Calculated properties

orthorhombic CCrN2Nb2 (space group Immm, #71), (010) plane strained biaxially by +3% | r²SCAN | lattice constant a: 3.179 Å | lattice constant b: 4.273 Å | lattice constant c: 9.607 Å | density: 7.070 g/cm³ | mean distance to the nearest neighbour: 2.137 Å | shortest distance from Nb to its first shell of neighbours: 2.137 Å
cubic Cu7In (space group Fm-3m, #225), in the unit cell of Pt7In | LDA | density of states within about 0.2 eV of the Fermi level: 0.254 states/eV per atom
cubic In2Pt (space group Fm-3m, #225) | LDA | volume: 21 Å³/atom; vs measured: volume = 21.48 Å³/atom (diffraction)
famatinite (Cu3S4Sb), +1% [100] uniaxial strain | r2SCAN+D3(BJ)+SOC | density of states within about 0.2 eV of the Fermi level: 0.134 states/eV per atom | energy relative to the unstrained cell: 0.301 meV/atom | uniaxial stress, positive in tension: 0.516 GPa
tetragonal indium monobismuthide (InBi) (space group P4/nmm, #129), (001) plane strained biaxially by +0.8% | r2SCAN-L (remark: doubtful) | density of states within about 0.2 eV of the Fermi level: 0.312 states/eV per atom
Ba2MgB2O6 (space group R-3m) | r²SCAN (remark: doubtful) | lattice thermal conductivity along the c axis at 300 K: 2.453 W/(m K)
trigonal Mo2S5TeW (space group P3m1, #156), +1% biaxial (0001) strain at constant perpendicular cell length | rVV10 (remark: without LO-TO splitting) | top optical phonon: 427 cm-1
orthorhombic Ba2GaHg3 (space group Pmm2, #25), in the unit cell of Ba2Ag3Ga | HSE06 | computed band gap: 0.0 eV
Nb2NiAl3 (space group R-3m) | PET-OMat-S (machine-learned potential) | volume: 15 Å³/atom
Sr5MgS6 (space group C2/m) | r²SCAN | static permittivity: 17
rhombohedral Ga3InMg2O8 (space group R-3m, #166) | PET-OMAD-S (machine-learned potential) (remark: without LO-TO splitting) | top optical phonon: 643 cm-1
rhombohedral Pb2S3SeZn2 (space group R-3m, #166) | r²SCAN | lowest optical phonon at the zone centre (negative if imaginary): -114.9 cm⁻¹